Calculated properties

formula, symmetry, case, expt., method, result
zircon-type ZrSiO₄, -, -1% (110) biaxial strain, unstrained ZrSiO4 (I41/amd): volume 10.97 Å³/atom (diffraction), DFT-HSE06, volume per atom 11 Å3/atom
LiNbIrAl, #216, -, -, MVS, electron band mass 0.29 mₑ
ZrMnGe, #139, "ε_[001] = +0.75%, uniaxial", -, SCAN, density of states within about 0.2 eV of the Fermi energy 0.729 states/eV per atom; spin polarization ratio near the Fermi energy -31.53 %; maximum site-projected spin moment 2.684 μB
PdCu, #166, at 3 GPa, -, rSCAN, density of states within about 0.2 eV of the Fermi energy 0.437 states/eV per atom; mean magnitude of the group velocity on the Fermi surface 6.662 10⁵ m/s
PtTe₂, #62, -, PtTe2 (P-3m1): volume 24.43 Å³/atom (diffraction), r2SCAN+D3(BJ), volume per atom 25 Å3/atom
perovskite KNiF₃, #221, -, -, DFT-PBEsol, E_f -2.2 eV atom⁻¹
Na₅CuN₂, #139, -, -, mBEEF, volume per atom 22 Å3/atom
Hg₆S₄SeTe, #8, -, -, Stillinger-Weber (force field), G_H 20.60 GPa; isotropic Young's modulus in the Voigt–Reuss–Hill (VRH) scheme 55.44 GPa; Poisson's ratio from the Hill-averaged bulk and shear moduli 0.346; polycrystalline longitudinal elastic wave velocity v_l 3.321 km s⁻¹; polycrystalline transverse sound velocity 1.612 km s⁻¹; θ_D from elastic constants 180.1 K